Simulation summary

Task: estimate the hybrid DFT (HSE06) result for the (110) surface of La2CoAg (P21/m) (10.3 Å film) (remark: doubtful: it includes the strain energy of another functional's geometry).
Answer: γ_surf 0.7 J m-2

Q: What does TM give for ZnMnSiO5 (P-1) (remark: not the ground state)?
A: The maximum spin magnetic moment on a single atom is 2.727 μ_B.

Task: estimate the DFT (LDA) result for a nanosheet of NbTe3 (Cmcm) (thickness 1 layer).
Answer: electronic DOS in a window of about ±0.2 eV centered on the Fermi energy 0.512 states/eV per atom

In the lab, TaS2 (P-3m1) shows a work function of 5.2 eV.
Q: What does rVV10 give for a nanosheet of 1T-TaS2 (5 layers thick)?
A: The work function φ is 5.1 eV.